[PET-OMat-S (machine-learned potential)] rhombohedral AuIr3 (space group R-3m, rhombohedral): elastic Debye temperature = 290.4 K
[DFT (r2SCAN)] monoclinic Ag5Ta (space group C2/m, monoclinic): elastic Debye temperature = 239.5 K
[DFT (r2SCAN)] orthorhombic AsLa2Ni (space group Pnma, orthorhombic): elastic Debye temperature = 238.1 K
[PET-OMat-S (machine-learned potential)] monoclinic Al2As4Ga3Sb (space group Cm, monoclinic): elastic Debye temperature = 319.8 K
[DFT (r2SCAN)] orthorhombic CoRu2 (space group Cmcm, orthorhombic), cell parameters taken from CoNi2: elastic Debye temperature = 694.0 K
[DFT (r2SCAN)] orthorhombic AgMgTe4Zn2 (space group Ama2, orthorhombic), cell parameters taken from MgAgZn2Se4: elastic Debye temperature = 198.3 K
[GFN1-xTB (tight binding)] GaB3NPAs2 (space group Cm): elastic Debye temperature = 592.5 K
[DFT (r2SCAN)] tetragonal As2Mg4PRb (space group P4/mmm, tetragonal): elastic Debye temperature = 277.1 K
[DFT-PBEsol] tetragonal Hf2InMn (space group P4/mmm, tetragonal): elastic Debye temperature = 256.8 K
[DFT (r2SCAN)] orthorhombic AlMg5Ni6 (space group Immm, orthorhombic), cell parameters taken from Mg5Pt6Al: elastic Debye temperature = 397.8 K
[DFT (r2SCAN)] monoclinic Ge3SiSr4 (space group Cm, monoclinic): elastic Debye temperature = 290.5 K
[DFT (r2SCAN)] monoclinic CoInY (space group C2/m, monoclinic): elastic Debye temperature = 241.0 K
[DFT-PBEsol] orthorhombic BrF3K2Pd (space group Amm2, orthorhombic): elastic Debye temperature = 202.3 K
[DFT-PBEsol] orthorhombic AgBaScTe3 (space group Cmcm, orthorhombic): elastic Debye temperature = 203.4 K
[DFT-PBEsol] full-Heusler Co2GaMn: elastic Debye temperature = 483.4 K; vs measured: Debye temperature 360 K (L21 full Heusler, single crystal, calorimetric, specific heat)
[DFT-PBEsol] CsBiS2 (space group R3m), on the lattice of RbBiS2: elastic Debye temperature = 216.3 K
[DFT (r2SCAN)] orthorhombic AlTa6W5 (space group Immm, orthorhombic): elastic Debye temperature = 309.5 K
[DFT (r2SCAN)] GaVO4 (space group Cmmm), on the lattice of GaTaO4: elastic Debye temperature = 628.7 K
[DFT-PBEsol] monoclinic HfN3Ti2 (space group P2_1/m, monoclinic): elastic Debye temperature = 698.1 K
[DFT (r2SCAN)] trigonal CdH6Sr2 (space group P-3m1, trigonal), cell parameters taken from Sr2MgH6: elastic Debye temperature = 421.7 K
[vdW-DF-cx] L12 CrPt3: elastic Debye temperature = 336.3 K
[DFT (r2SCAN)] rhombohedral LuMg2O6Sb (space group R3, rhombohedral): elastic Debye temperature = 556.8 K
[DFT-PBEsol] monoclinic Ge3La4SiZn4 (space group C2, monoclinic): elastic Debye temperature = 340.9 K
[DFT-PBEsol] NbRh2 (space group I4/mmm): elastic Debye temperature = 390.9 K